{"compound": "Ag2GeSTe2", "space_group": "Cmc21", "system": "-1.6% uniaxial strain along [100]", "method": "DFT (r2SCAN)", "maximum first-shell bond length around silver [angstrom]": 2.864, "average lateral strain [%]": 0.580}
{"compound": "Ba2SrAl2SnO9", "space_group": "P-3m1", "system": "+0.75% biaxial strain in the (0001) plane", "method": "DFT (PBEsol)", "volume per atom [Å³/atom]": 12.4}
{"compound": "CdHgMgTe₃", "space_group": "I4mm", "system": "at p = 1 GPa", "method": "SevenNet-0 (machine-learned potential)", "volume per atom [Å³/atom]": 27.9}
{"compound": "NiCu₁₀Al₃", "space_group": "P3m1", "method": "DFT (r2SCAN)", "computed band gap [eV]": 0.00}
{"compound": "Sc₂Ag", "space_group": "I4/mmm", "method": "DFT (r2SCAN)", "volume per atom [Å³/atom]": 22.0}
{"compound": "Sn₆Te₅Se", "space_group": "C2/m", "method": "DFT (PBEsol)", "volume per atom [Å³/atom]": 30.3}
{"compound": "Al2TaC2", "space_group": "Immm", "method": "DFT (r2SCAN)", "ΔHf [eV/atom]": 0.00}
{"compound": "strontium titanate", "space_group": "P4mm", "method": "DFT-LDA", "volume per atom [Å³/atom]": 11.4, "experiment": "SrTiO3 (Pm-3m): volume = 11.85 Å³/atom (diffraction)"}
{"compound": "rocksalt mercury sulfide", "space_group": "Fm3̄m", "method": "PET-OMat-S (machine-learned potential)", "ΔHf [eV/atom]": 0.04, "experiment": "HgS (phase not stated): formation enthalpy = -58.2 kJ/mol, or -0.302 eV/atom (298 K)"}
{"compound": "SbGaNAs", "space_group": "Pmm2", "method": "MACE-MPA-0 (machine-learned potential)", "remark": "doubtful: it relaxed to a cell whose proportions differ from the given one's by over 8%; without LO-TO splitting", "highest-frequency Γ mode without LO–TO splitting [cm^-1]": 445}
{"compound": "LiAuBr2", "space_group": "R-3m", "method": "QSGW", "computed lowest direct band-gap energy E_dir [eV]": 6.077}
{"compound": "BaIn", "space_group": "Cmcm", "method": "DFT (PBEsol)", "DOS within ~0.4 eV of EF [states/eV per atom]": 0.798, "energy relative to the P1̄ phase [meV per atom]": 37.04}